Relaxed structures from a DFT study of Ge on Pb's site in PbZrO3 (Pbam)

They can include metastable forms and reference structures, such as a clean host or a free molecule. Learned potentials proposed many of the starting structures, and made any amorphous part.

A periodic cell (1 Ge, 48 O, 15 Pb and 16 Zr atoms, charge +2), relaxed in HSE06 with forces of up to 0.11 eV/Å left:
80
Lattice="-5.9157 0 8.2202 5.9157 0 8.2202 0 11.8259 0" pbc="T T T"
O 0.479 2.494 1.445
O -0.054 8.931 1.634
O -0.086 5.744 2.11
Zr -1.359 7.339 2.063
Zr 1.486 10.454 2.128
O -0.142 11.745 2.508
O -1.264 1.907 4.092
O 1.556 4.12 4.063
Pb 1.845 7.297 4.139
O -1.651 7.694 4.097
O 1.409 10.023 4.084
Pb 1.153 1.429 4.223
Pb -1.766 4.351 4.173
Pb -1.283 10.388 4.244
O -2.93 0.017 5.843
O -3.066 5.999 5.847
O -0.048 11.796 5.782
O 2.862 6.021 5.881
O 2.843 0.08 5.954
O -0.082 5.829 6.044
Zr 4.301 1.395 6.066
Zr 1.436 4.432 6.131
Zr -1.557 1.469 6.179
Zr -4.421 4.428 6.222
Zr -1.422 7.355 6.171
Zr 1.504 10.312 6.179
O 0.267 2.753 6.345
O 3.243 3.139 6.282
O -2.629 3.207 6.256
O -0.149 8.963 6.365
O 2.91 8.853 6.493
O -3.082 8.923 6.552
O 4.652 1.143 8.217
O -1.232 1.239 8.218
Ge -5.385 1.437 8.217
Pb 1.177 1.525 8.215
Pb -1.655 4.428 8.217
Pb 4.144 4.415 8.215
O 1.784 4.65 8.217
O -4.015 4.727 8.217
O 4.165 7.041 8.217
O -1.706 7.059 8.218
Pb 1.832 7.373 8.22
Pb -4.163 7.527 8.219
Pb 4.502 10.071 8.219
Pb -1.288 10.189 8.218
O 1.219 10.68 8.216
O -4.673 11.63 8.218
O -3.08 8.927 9.882
O 2.913 8.857 9.936
O 0.271 2.75 10.091
O -0.146 8.96 10.067
O 3.247 3.145 10.153
O -2.627 3.21 10.179
Zr -4.422 4.429 10.214
Zr -1.557 1.471 10.257
Zr 1.437 4.432 10.303
Zr -1.421 7.354 10.264
Zr 1.503 10.312 10.256
Zr 4.3 1.395 10.368
O -0.085 5.825 10.39
O 2.839 0.084 10.474
O -2.932 0.022 10.597
O -3.069 6.002 10.588
O 2.857 6.027 10.553
O -0.05 11.794 10.654
Pb 1.153 1.43 12.211
Pb -1.288 10.391 12.192
O -1.26 1.91 12.343
Pb -1.765 4.356 12.261
Pb 1.844 7.295 12.302
O -1.651 7.692 12.338
O 1.414 10.023 12.348
O 1.557 4.121 12.371
O -0.143 11.741 13.924
O -0.084 5.745 14.322
Zr 1.486 10.452 14.304
Zr -1.358 7.339 14.373
O -0.054 8.929 14.8
O 0.478 2.493 14.988

A periodic cell (1 Ge, 48 O, 15 Pb and 16 Zr atoms, charge +1, net moment 1 μB), relaxed in HSE06:
80
Lattice="-5.9157 0 8.2202 5.9157 0 8.2202 0 11.8259 0" pbc="T T T"
O 0.262 2.791 1.515
O -0.156 8.947 1.81
O -0.054 5.826 2.147
Zr -1.397 7.346 2.064
O -0.036 11.811 2.433
O -1.276 1.858 4.093
O 1.571 4.091 4.073
Pb -1.807 4.401 4.122
O -1.635 7.693 4.102
O 1.319 10.017 4.114
Pb 1.151 1.414 4.223
Pb 1.851 7.419 4.15
Pb -1.118 10.323 4.155
O 2.916 5.921 5.83
O -2.995 5.959 5.807
O -0.018 11.815 5.792
O -2.931 0.004 5.963
O 2.9 0.041 6.007
O -0.048 5.86 6.04
Zr 4.327 1.403 6.078
Zr 1.417 4.443 6.13
Zr -1.568 1.473 6.18
Zr -4.423 4.514 6.178
Zr -1.416 7.37 6.162
Zr 1.532 10.327 6.173
Zr -4.362 10.415 6.165
O 3.192 3.084 6.332
O -2.694 3.161 6.304
O 0.236 2.768 6.353
O 2.781 8.733 6.373
O -3.106 8.785 6.397
O -0.177 8.994 6.376
O 4.809 1.145 8.217
O -1.199 1.213 8.218
Pb 1.171 1.57 8.216
Ge -5.345 1.87 8.217
Pb -1.722 4.396 8.216
Pb 4.092 4.429 8.216
O 1.744 4.669 8.217
O -4.047 4.772 8.217
O -1.753 7.081 8.217
O 4.132 7.079 8.217
Pb 1.807 7.431 8.22
Pb -4.126 7.573 8.218
Pb 4.806 10.178 8.219
Pb -1.193 10.256 8.219
O -4.708 10.591 8.217
O 1.183 10.639 8.216
O -3.103 8.788 10.036
O 0.239 2.766 10.082
O 3.195 3.088 10.105
O -2.691 3.163 10.13
O 2.785 8.737 10.059
O -0.174 8.991 10.057
Zr -1.568 1.473 10.255
Zr 1.417 4.444 10.303
Zr -4.424 4.514 10.257
Zr -1.417 7.37 10.273
Zr 1.533 10.326 10.262
Zr -4.362 10.415 10.27
O 2.898 0.043 10.424
Zr 4.328 1.403 10.357
O -0.053 5.856 10.394
O -2.934 0.007 10.474
O 2.912 5.925 10.604
O -2.998 5.961 10.627
O -0.019 11.815 10.642
Pb 1.15 1.417 12.21
O -1.276 1.86 12.342
Pb -1.806 4.404 12.308
Pb 1.852 7.418 12.291
O -1.636 7.691 12.333
O 1.32 10.017 12.32
Pb -1.116 10.325 12.282
O 1.572 4.091 12.361
O -0.036 11.809 14.001
O -0.051 5.827 14.286
Zr -1.396 7.347 14.372
O -0.158 8.947 14.623
O 0.261 2.791 14.92

A periodic cell (1 Ge, 48 O, 15 Pb and 16 Zr atoms), relaxed in HSE06:
80
Lattice="-5.9157 0 8.2202 5.9157 0 8.2202 0 11.8259 0" pbc="T T T"
O 0.176 2.847 1.542
O -0.194 8.984 1.877
Zr 1.426 4.469 2.029
Zr -1.416 7.358 2.065
O -0.021 5.882 2.158
O 0.011 0 2.429
O -1.271 1.835 4.088
O 1.569 4.092 4.078
Pb 1.844 7.408 4.082
O -1.645 7.701 4.111
O 1.342 10.022 4.119
Pb -1.107 10.324 4.128
Pb 1.134 1.428 4.204
Pb -1.846 4.433 4.164
O 0.017 0.012 5.804
O -2.978 5.923 5.801
O 2.929 5.911 5.813
O 2.962 0.011 6.046
O -0.045 5.874 6.04
O -2.886 11.78 5.956
Zr 4.375 1.442 6.132
Zr 1.413 4.45 6.142
Zr -1.568 1.469 6.172
Zr -1.418 7.372 6.164
Zr 1.553 10.349 6.166
Zr -4.356 10.414 6.161
O -2.72 3.142 6.294
O -3.148 8.733 6.346
O 0.207 2.794 6.365
O 3.145 3.06 6.376
O 2.769 8.732 6.389
O -0.191 9.005 6.371
O 4.836 1.143 8.217
O -1.192 1.198 8.218
Pb 1.174 1.569 8.216
Ge -5.141 1.785 8.217
Pb -1.768 4.387 8.216
Pb 4.12 4.364 8.216
O 1.734 4.699 8.217
O -4.069 4.766 8.217
O -1.778 7.109 8.217
O 4.141 7.111 8.217
Pb 1.805 7.446 8.22
Pb -4.144 7.577 8.219
Pb 4.794 10.217 8.22
Pb -1.163 10.275 8.22
O -4.688 10.44 8.217
O 1.173 10.639 8.216
O 2.776 8.739 10.042
O 0.211 2.791 10.071
O -2.716 3.146 10.14
O 3.149 3.065 10.061
O -3.142 8.739 10.084
O -0.185 9 10.06
Zr 4.374 1.441 10.302
Zr -1.568 1.468 10.262
Zr 1.412 4.451 10.291
Zr -1.419 7.374 10.272
Zr 1.553 10.348 10.27
Zr -4.356 10.413 10.275
O 2.957 0.015 10.385
O -0.053 5.867 10.393
O -2.89 11.784 10.481
O 0.013 0.01 10.63
O -2.984 5.928 10.633
O 2.923 5.916 10.621
Pb 1.135 1.43 12.226
O -1.271 1.836 12.347
Pb -1.845 4.436 12.262
O -1.645 7.7 12.324
O 1.343 10.023 12.316
Pb -1.106 10.325 12.313
O 1.569 4.094 12.355
Pb 1.843 7.409 12.364
O 0.013 0.001 14.003
O -0.014 5.888 14.276
Zr 1.428 4.468 14.405
Zr -1.415 7.358 14.371
O -0.199 8.987 14.556
O 0.175 2.849 14.893

A periodic cell (1 Ge, 48 O, 15 Pb and 16 Zr atoms, charge -1, net moment 1 μB), relaxed in HSE06:
80
Lattice="-5.9157 0 8.2202 5.9157 0 8.2202 0 11.8259 0" pbc="T T T"
O 0.191 2.814 1.484
O -0.147 8.9 1.818
Zr -1.419 7.321 2.047
O -0.094 5.801 2.083
O -0.107 11.714 2.308
O -1.194 1.824 4.066
O 1.248 4.127 4.063
Pb -1.598 4.256 4.103
Pb 1.862 7.375 4.076
O -1.637 7.664 4.103
O 1.301 10.031 4.108
Pb -1.114 10.371 4.109
Pb 1.183 1.568 4.33
O -3.056 5.972 5.808
O -0.052 11.785 5.83
O 2.822 5.991 5.855
O 2.901 0.069 5.999
O 3.195 3.173 6.014
O -2.924 11.809 5.952
O -2.7 3.173 6.111
Zr 1.449 4.462 6.129
Zr 4.414 1.421 6.217
Zr -1.576 1.468 6.191
Zr -4.439 4.463 6.184
O -0.12 5.801 6.166
Zr -1.427 7.364 6.153
Zr -4.347 10.406 6.157
Zr 1.551 10.369 6.152
O 0.266 2.713 6.287
O -3.109 8.756 6.34
O 2.809 8.803 6.409
O -0.157 8.945 6.417
O -1.267 1.286 8.217
Pb 1.262 1.599 8.219
O 3.933 1.704 8.217
Ge -4.917 1.792 8.217
Pb 4.175 4.149 8.227
O 1.724 4.385 8.217
Pb -1.683 4.515 8.227
O -4.01 4.765 8.217
O -1.807 7.046 8.217
O 4.135 7.154 8.217
Pb 1.82 7.535 8.225
Pb -4.165 7.583 8.224
Pb 4.853 10.165 8.226
Pb -1.132 10.256 8.222
O -4.612 10.383 8.216
O 1.2 10.631 8.216
O 2.82 8.814 10.017
O -0.148 8.937 10.011
O 0.271 2.709 10.145
O -3.098 8.768 10.085
Zr 4.415 1.418 10.217
Zr -1.575 1.468 10.244
O -2.691 3.183 10.314
Zr -4.442 4.466 10.252
Zr 1.445 4.464 10.307
O -0.137 5.787 10.261
Zr -1.43 7.366 10.285
Zr -4.346 10.408 10.279
Zr 1.55 10.369 10.284
O 2.891 0.078 10.436
O 3.203 3.184 10.415
O -2.933 11.819 10.48
O -3.07 5.984 10.62
O 2.81 6.002 10.571
O -0.058 11.782 10.603
Pb 1.18 1.564 12.111
Pb -1.599 4.257 12.335
O -1.637 7.663 12.332
O 1.301 10.03 12.324
Pb -1.113 10.37 12.339
O -1.196 1.828 12.365
O 1.244 4.13 12.368
Pb 1.86 7.375 12.382
O -0.097 11.725 14.111
O -0.079 5.814 14.349
Zr -1.416 7.322 14.392
O -0.155 8.911 14.607
O 0.191 2.816 14.948

A periodic cell (1 Ge, 48 O, 15 Pb and 16 Zr atoms, charge -2), relaxed in HSE06 with forces of up to 0.11 eV/Å left:
80
Lattice="-5.9157 0 8.2202 5.9157 0 8.2202 0 11.8259 0" pbc="T T T"
O 0.157 2.822 1.496
O -0.137 8.934 1.881
Zr -1.401 7.358 2.037
O -0.08 5.822 2.064
O -0.038 11.734 2.366
O -1.188 1.811 4.04
O 1.229 4.135 4.051
Pb -1.61 4.226 4.08
Pb 1.866 7.348 4.107
O -1.651 7.659 4.102
O 1.352 10.025 4.123
Pb -1.097 10.399 4.083
Pb 1.144 1.549 4.28
O -3.059 5.964 5.812
O -0.016 11.796 5.833
O 2.832 5.982 5.859
O -2.881 11.775 5.91
O 3.184 3.186 5.98
O 2.978 0.005 6.094
O -2.716 3.155 6.098
Zr 1.449 4.45 6.12
Zr -1.43 7.352 6.142
Zr -4.326 10.39 6.138
Zr -1.578 1.465 6.187
Zr -4.45 4.455 6.196
O -0.106 5.814 6.17
Zr 1.568 10.361 6.16
Zr 4.432 1.434 6.318
O 0.244 2.726 6.289
O -3.101 8.746 6.372
O 2.795 8.767 6.393
O -0.165 8.938 6.413
O -1.329 1.292 8.216
Ge -5.066 1.646 8.215
Pb 1.242 1.585 8.219
O 3.668 1.915 8.216
Pb 4.139 4.226 8.224
O 1.704 4.408 8.217
Pb -1.673 4.508 8.226
O -3.994 4.767 8.217
O -1.81 7.028 8.217
O 4.135 7.149 8.218
Pb 1.825 7.52 8.223
Pb -4.159 7.557 8.224
Pb -1.129 10.224 8.223
O -4.601 10.42 8.215
Pb 4.908 10.382 8.228
O 1.202 10.571 8.217
O 2.806 8.776 10.037
O -0.158 8.931 10.018
Zr 4.432 1.434 10.116
O 0.246 2.725 10.141
O -3.091 8.756 10.055
Zr -1.576 1.465 10.248
Zr -4.452 4.457 10.239
O 2.966 0.016 10.343
O -2.707 3.166 10.329
Zr 1.446 4.449 10.318
O -0.12 5.802 10.258
Zr -1.432 7.353 10.295
Zr -4.326 10.392 10.298
Zr 1.568 10.361 10.276
O 3.191 3.196 10.449
O -2.889 11.784 10.52
O -3.072 5.977 10.614
O 2.822 5.989 10.574
O -0.021 11.794 10.599
Pb 1.141 1.535 12.165
Pb 1.864 7.344 12.346
O -1.65 7.658 12.334
O 1.35 10.025 12.309
O -1.191 1.817 12.39
O 1.224 4.141 12.382
Pb -1.61 4.222 12.356
Pb -1.095 10.393 12.364
O -0.022 11.754 14.044
O -0.065 5.837 14.374
Zr -1.399 7.359 14.403
O -0.15 8.953 14.544
O 0.156 2.825 14.935

A periodic cell (1 Ge, 48 O, 15 Pb and 16 Zr atoms, charge +2), relaxed in DD-RSH-CAM with forces of up to 0.17 eV/Å left:
80
Lattice="-5.9157 0 8.2202 5.9157 0 8.2202 0 11.8259 0" pbc="T T T"
O 0.476 2.514 1.441
O -0.085 8.952 1.648
O -0.047 5.764 2.09
Zr -1.335 7.311 2.056
Zr 1.484 10.473 2.14
O -0.153 11.753 2.496
O -1.283 1.883 4.094
O 1.613 4.143 4.064
O -1.654 7.666 4.091
O 1.347 10.052 4.089
Pb -1.804 4.282 4.168
Pb 1.91 7.332 4.157
Pb 1.119 1.452 4.265
Pb -1.207 10.339 4.258
O -0.055 11.812 5.802
O -2.946 0.022 5.871
O -3.042 5.999 5.881
O 2.89 6.004 5.924
O 2.823 0.075 5.982
Zr 4.292 1.36 6.072
Zr 1.441 4.456 6.129
O -0.048 5.848 6.06
Zr -1.579 1.442 6.175
O -2.621 3.204 6.25
Zr -4.412 4.442 6.227
Zr -1.399 7.322 6.167
Zr 1.508 10.322 6.187
O 0.277 2.762 6.301
O 3.251 3.122 6.277
O -0.188 8.985 6.314
O 2.859 8.822 6.443
O -3.123 8.932 6.525
O 4.649 1.185 8.217
O -1.243 1.349 8.218
Ge -5.399 1.472 8.218
Pb 1.137 1.61 8.215
Pb -1.686 4.334 8.217
Pb 4.099 4.333 8.215
O 1.77 4.538 8.217
O -3.991 4.693 8.217
O -1.683 7.186 8.217
O 4.179 7.152 8.217
Pb 1.875 7.431 8.219
Pb -4.118 7.568 8.219
Pb 4.543 10.024 8.22
Pb -1.278 10.097 8.218
O 1.198 10.577 8.216
O -4.712 11.659 8.217
O -3.121 8.936 9.907
O 2.863 8.826 9.985
O 0.28 2.76 10.135
O -0.186 8.984 10.116
O 3.254 3.126 10.16
O -2.619 3.207 10.185
Zr -4.412 4.444 10.209
Zr 1.507 10.322 10.247
Zr -1.578 1.444 10.26
Zr 1.442 4.457 10.305
Zr -1.399 7.322 10.268
O 2.82 0.077 10.447
Zr 4.291 1.359 10.362
O -0.05 5.846 10.374
O 2.887 6.009 10.511
O -2.948 0.026 10.567
O -3.043 6 10.554
O -0.057 11.811 10.633
Pb 1.12 1.455 12.168
Pb -1.209 10.343 12.179
O -1.28 1.886 12.341
Pb -1.805 4.287 12.265
Pb 1.91 7.328 12.287
O -1.654 7.664 12.344
O 1.349 10.052 12.343
O 1.613 4.144 12.37
O -0.154 11.75 13.936
O -0.045 5.765 14.343
Zr 1.484 10.471 14.293
Zr -1.334 7.311 14.38
O -0.085 8.951 14.786
O 0.475 2.513 14.993

A periodic cell (1 Ge, 48 O, 15 Pb and 16 Zr atoms, charge +1, net moment 1 μB), relaxed in DD-RSH-CAM with forces of up to 0.11 eV/Å left:
80
Lattice="-5.9157 0 8.2202 5.9157 0 8.2202 0 11.8259 0" pbc="T T T"
O 0.257 2.825 1.518
O -0.182 8.953 1.848
O -0.025 5.851 2.126
Zr -1.387 7.326 2.063
O -0.037 11.807 2.398
O -1.28 1.825 4.093
O 1.617 4.123 4.072
Pb -1.855 4.33 4.125
O -1.648 7.67 4.097
O 1.306 10.035 4.115
Pb 1.893 7.472 4.151
Pb -1.082 10.271 4.155
Pb 1.112 1.45 4.274
O -0.014 0 5.82
O 2.925 5.911 5.896
O -2.971 5.951 5.853
O 2.893 0.038 6.025
O -2.935 11.824 6.004
Zr 4.329 1.373 6.083
Zr 1.411 4.472 6.126
O -0.03 5.876 6.054
Zr -1.582 1.448 6.179
Zr -4.422 4.54 6.183
Zr -1.409 7.347 6.157
Zr 1.532 10.344 6.174
Zr -4.365 10.425 6.159
O 0.252 2.768 6.297
O 3.2 3.067 6.316
O -2.68 3.157 6.281
O 2.752 8.725 6.328
O -3.129 8.775 6.341
O -0.2 9.006 6.324
O 4.805 1.212 8.217
O -1.204 1.334 8.218
Pb 1.143 1.67 8.216
Ge -5.37 1.941 8.217
Pb -1.763 4.316 8.216
Pb 4.035 4.375 8.216
O 1.713 4.54 8.218
O -4.037 4.702 8.217
O -1.735 7.22 8.217
O 4.145 7.19 8.217
Pb 1.849 7.504 8.22
Pb -4.091 7.637 8.218
Pb 4.83 10.134 8.218
Pb -1.164 10.164 8.22
O -4.701 10.473 8.217
O 1.183 10.521 8.216
O 0.254 2.767 10.14
O 3.204 3.071 10.122
O 2.756 8.729 10.104
O -3.125 8.778 10.089
O -0.198 9.004 10.107
O -2.677 3.16 10.154
Zr -1.582 1.447 10.255
Zr -4.424 4.541 10.251
Zr 1.41 4.474 10.308
Zr -1.41 7.349 10.279
Zr 1.532 10.343 10.261
Zr -4.366 10.425 10.276
O -2.938 0.001 10.433
O 2.891 0.039 10.407
Zr 4.329 1.372 10.352
O -0.035 5.872 10.379
O 2.923 5.914 10.538
O -0.015 0 10.614
O -2.973 5.952 10.58
Pb 1.112 1.454 12.156
O -1.28 1.827 12.342
Pb -1.854 4.335 12.302
Pb 1.893 7.471 12.295
O -1.648 7.669 12.337
O 1.307 10.035 12.318
Pb -1.081 10.273 12.286
O 1.616 4.123 12.362
O -0.038 11.806 14.035
O -0.022 5.853 14.308
Zr -1.386 7.325 14.372
O -0.184 8.953 14.585
O 0.257 2.825 14.917

A periodic cell (1 Ge, 48 O, 15 Pb and 16 Zr atoms), relaxed in DD-RSH-CAM:
80
Lattice="-5.9157 0 8.2202 5.9157 0 8.2202 0 11.8259 0" pbc="T T T"
O 0.17 2.875 1.549
Zr 1.414 4.491 2.018
O -0.207 8.976 1.984
O 0.041 5.935 2.128
Zr -1.43 7.32 2.082
O -0.04 11.76 2.337
Pb 1.835 7.558 3.873
Pb -1.072 10.263 4.036
O -1.274 1.794 4.088
O 1.636 4.148 4.076
O -1.678 7.628 4.117
O 1.315 10.049 4.111
Pb -1.862 4.325 4.291
Pb 1.132 1.541 4.362
O 0.006 0.02 5.859
O -2.961 5.915 5.902
O 2.926 0.033 6.036
O -2.898 11.778 6.036
Zr 4.374 1.414 6.133
Zr 1.437 4.509 6.133
O -0.071 5.84 6.089
O 2.954 5.886 6.096
Zr -1.568 1.417 6.176
O 0.25 2.77 6.213
O -2.676 3.156 6.217
Zr -1.389 7.341 6.165
O -3.211 8.697 6.218
Zr 1.547 10.37 6.166
Zr -4.375 10.464 6.169
O -0.193 8.994 6.336
O 3.132 3.013 6.356
O 2.794 8.79 6.373
O 4.794 1.259 8.218
O -1.211 1.456 8.217
Ge -5.194 1.84 8.217
Pb 1.196 1.786 8.218
Pb -1.799 4.263 8.217
Pb 4.045 4.278 8.221
O 1.6 4.368 8.216
O -4.061 4.642 8.217
O -1.769 7.34 8.217
O 4.25 7.384 8.217
Pb -4.123 7.638 8.22
Pb 1.902 7.561 8.221
Pb -1.099 10.149 8.219
Pb 4.789 10.051 8.22
O -4.65 10.254 8.217
O 1.188 10.508 8.216
O 3.133 3.016 10.078
O 2.795 8.793 10.058
O -0.19 8.99 10.094
O 0.249 2.771 10.223
O -2.675 3.158 10.215
O -3.211 8.697 10.217
Zr -1.568 1.415 10.258
Zr 4.373 1.412 10.302
Zr 1.436 4.509 10.299
O -0.074 5.838 10.344
O 2.951 5.889 10.329
Zr -1.39 7.342 10.27
Zr 1.545 10.372 10.27
Zr -4.376 10.463 10.266
O 2.924 0.034 10.397
O -2.901 11.78 10.398
O -2.963 5.916 10.532
O 0.005 0.021 10.573
Pb 1.132 1.542 12.072
Pb -1.862 4.328 12.143
O -1.273 1.795 12.346
O -1.676 7.629 12.318
O 1.316 10.048 12.323
O 1.636 4.152 12.357
Pb -1.072 10.26 12.409
Pb 1.832 7.556 12.567
O -0.038 11.761 14.098
O 0.044 5.938 14.305
Zr 1.415 4.491 14.418
Zr -1.43 7.319 14.354
O -0.208 8.977 14.445
O 0.172 2.876 14.886

A periodic cell (1 Ge, 48 O, 15 Pb and 16 Zr atoms, charge -1, net moment 1 μB), relaxed in DD-RSH-CAM:
80
Lattice="-5.9157 0 8.2202 5.9157 0 8.2202 0 11.8259 0" pbc="T T T"
O 0.179 2.854 1.506
O -0.211 8.962 2.02
O -0.004 5.88 2.09
Zr -1.431 7.276 2.088
O -0.109 11.733 2.316
Pb 1.85 7.541 3.858
Pb -1.097 10.219 3.992
O -1.269 1.803 4.082
Pb -1.823 4.12 4.117
O 1.6 4.262 4.069
O -1.672 7.585 4.113
O 1.278 10.08 4.107
Pb 1.151 1.501 4.415
O -0.014 0.038 5.883
O 2.875 0.068 6.001
O 3.188 3.117 6.04
O -3.034 6.029 6.021
Zr 1.445 4.499 6.138
O -2.953 11.81 6.055
Zr -1.579 1.398 6.168
Zr 4.402 1.382 6.22
O 0.272 2.764 6.193
O -2.682 3.167 6.16
Zr -4.46 4.489 6.199
O -0.042 5.856 6.198
O 2.902 5.961 6.188
Zr -1.382 7.304 6.155
O -3.203 8.746 6.176
Zr -4.387 10.441 6.187
Zr 1.53 10.355 6.164
O 2.819 8.828 6.329
O -0.197 8.988 6.307
O -1.282 1.555 8.217
Pb 1.227 1.723 8.222
O 3.981 1.68 8.216
Ge -4.926 1.885 8.217
Pb -1.779 4.127 8.218
Pb 4.116 4.092 8.232
O 1.682 4.178 8.215
O -4.039 4.692 8.217
Pb -4.07 7.531 8.23
O -1.734 7.496 8.217
Pb 1.916 7.544 8.246
O 4.306 7.524 8.216
Pb 4.752 9.926 8.225
Pb -1.129 10.03 8.218
O -4.657 10.208 8.217
O 1.202 10.45 8.216
O 2.818 8.832 10.09
O -0.19 8.982 10.116
Zr 4.406 1.378 10.215
O 0.275 2.768 10.239
Zr -4.459 4.488 10.236
O -0.04 5.86 10.23
O 2.894 5.974 10.21
Zr -1.582 1.397 10.265
O -2.682 3.167 10.273
Zr 1.444 4.5 10.298
Zr -1.383 7.307 10.282
O -3.202 8.745 10.255
Zr -4.389 10.439 10.251
Zr 1.526 10.363 10.275
O 2.874 0.072 10.43
O 3.2 3.133 10.38
O -3.038 6.032 10.411
O -2.957 11.812 10.376
O -0.009 0.045 10.539
Pb 1.142 1.501 12.029
O -1.265 1.8 12.349
Pb -1.826 4.123 12.326
O -1.67 7.59 12.321
O 1.278 10.086 12.326
O 1.606 4.267 12.361
Pb -1.102 10.207 12.471
Pb 1.838 7.535 12.6
O -0.106 11.737 14.118
O 0.005 5.888 14.339
Zr -1.436 7.274 14.353
O -0.213 8.967 14.401
O 0.183 2.852 14.924

A periodic cell (1 Ge, 48 O, 15 Pb and 16 Zr atoms, charge -2), relaxed in DD-RSH-CAM:
80
Lattice="-5.9157 0 8.2202 5.9157 0 8.2202 0 11.8259 0" pbc="T T T"
O 0.141 2.833 1.493
Zr 1.436 4.488 2.026
Zr -1.396 7.354 2.038
O -0.155 8.946 1.964
O -0.066 5.836 2.054
O -0.078 11.7 2.33
O -1.21 1.795 4.041
Pb -1.057 10.343 4.009
Pb -1.751 4.156 4.093
O 1.402 4.175 4.051
Pb 1.908 7.391 4.087
O -1.673 7.614 4.105
O 1.328 10.065 4.125
Pb 1.121 1.566 4.356
O -3.068 5.983 5.887
O 2.843 5.98 5.928
O -0.017 11.815 5.857
O 3.177 3.162 5.991
O -2.902 11.782 5.963
O 2.949 0.025 6.101
O -2.688 3.158 6.142
Zr 1.433 4.491 6.121
O -0.07 5.839 6.141
Zr -4.314 10.387 6.14
Zr -1.581 1.42 6.184
O 0.258 2.734 6.215
Zr -1.41 7.325 6.153
Zr 1.565 10.378 6.161
Zr 4.428 1.427 6.307
O -3.128 8.742 6.309
O 2.794 8.779 6.342
O -0.168 8.936 6.393
O -1.345 1.447 8.217
Ge -5.062 1.722 8.216
Pb 1.277 1.713 8.222
O 3.694 1.924 8.216
Pb -1.788 4.238 8.233
Pb 4.116 4.195 8.229
O 1.675 4.28 8.216
O -4.013 4.712 8.218
O -1.788 7.197 8.216
O 4.162 7.237 8.217
Pb -4.091 7.551 8.224
Pb 1.872 7.601 8.225
Pb -1.089 10.107 8.219
O -4.614 10.352 8.215
Pb 4.942 10.411 8.232
O 1.215 10.472 8.216
O -0.163 8.932 10.036
Zr 4.429 1.428 10.127
O -3.121 8.747 10.117
O 2.801 8.788 10.082
O 0.261 2.735 10.216
O 2.943 0.033 10.331
Zr -1.58 1.416 10.253
O -2.681 3.164 10.284
Zr 1.431 4.494 10.317
O -0.081 5.832 10.282
Zr -1.413 7.327 10.284
Zr -4.314 10.385 10.296
Zr 1.563 10.38 10.275
O 3.185 3.172 10.436
O -3.073 5.987 10.539
O 2.837 5.987 10.496
O -2.909 11.786 10.469
O -0.017 11.818 10.57
Pb 1.116 1.561 12.084
Pb -1.751 4.156 12.35
O -1.673 7.613 12.33
O 1.329 10.068 12.307
O -1.213 1.797 12.389
O 1.401 4.18 12.381
Pb 1.907 7.391 12.372
Pb -1.055 10.332 12.447
O -0.068 11.713 14.089
Zr 1.44 4.484 14.412
O -0.057 5.842 14.38
Zr -1.393 7.352 14.401
O -0.162 8.955 14.455
O 0.141 2.832 14.935

A periodic cell (48 O, 16 Pb and 16 Zr atoms), relaxed in DD-RSH-CAM:
80
Lattice="-5.9157 0 8.2202 5.9157 0 8.2202 0 11.8259 0" pbc="T T T"
O 0.207 2.84 1.99
O 0.008 5.917 1.974
O -0.213 8.997 2.01
Zr 1.409 4.481 2.079
Zr -1.409 7.342 2.08
O -0.003 11.82 2.369
O -1.305 1.748 4.111
Pb -1.804 4.083 4.11
O 1.743 4.452 4.106
O -1.732 7.381 4.111
Pb 1.811 7.741 4.112
O 1.312 10.077 4.108
Pb 1.089 1.494 4.208
Pb -1.082 10.319 4.165
O 0.007 0.003 5.807
O 2.95 0.012 6.082
O -2.737 3.086 6.121
O 3.175 3.086 6.109
Zr 1.426 4.497 6.148
O -3.168 8.742 6.113
O 2.744 8.739 6.121
O -2.941 11.815 6.099
Zr -1.554 1.429 6.19
Zr 4.383 1.428 6.186
O 0.238 2.806 6.177
O 0.009 5.915 6.234
Zr -1.414 7.323 6.152
O -0.226 9.018 6.183
Zr -4.369 10.404 6.19
Zr 1.556 10.395 6.191
O -2.952 5.914 6.489
O 2.959 5.914 6.506
O -1.204 1.47 8.219
O 4.687 1.457 8.218
Pb -4.771 1.832 8.225
Pb 1.16 1.819 8.229
O -4.256 4.175 8.216
O 1.648 4.151 8.218
Pb 1.887 7.396 8.245
O -1.64 7.67 8.22
O 4.277 7.665 8.216
Pb -1.151 10 8.228
Pb 4.773 9.996 8.24
O -4.695 10.347 8.219
O 1.22 10.364 8.217
Pb -1.883 4.425 8.251
Pb 4.054 4.411 8.261
Pb -4.042 7.413 8.273
O -2.953 5.916 9.914
O 2.963 5.91 9.91
O 0.231 2.817 10.246
O 0.004 5.912 10.194
O -0.22 9.008 10.234
O 2.948 0.009 10.343
Zr -1.548 1.419 10.255
Zr 4.386 1.412 10.261
O -2.729 3.099 10.298
O 3.185 3.099 10.305
Zr 1.415 4.487 10.299
Zr -1.404 7.339 10.302
O -3.184 8.722 10.293
O 2.742 8.731 10.296
Zr -4.375 10.415 10.261
Zr 1.549 10.397 10.258
O -2.941 11.815 10.328
O 0.01 0.008 10.618
Pb 1.084 1.488 12.283
O -1.306 1.752 12.324
O 1.744 4.449 12.328
O -1.739 7.38 12.327
O 1.311 10.077 12.328
Pb -1.8 4.087 12.35
Pb 1.812 7.741 12.371
Pb -1.081 10.328 12.354
O -0.003 11.82 14.036
O 0.215 2.828 14.432
Zr 1.417 4.493 14.366
O 0.006 5.915 14.439
Zr -1.41 7.332 14.369
O -0.217 9.006 14.4
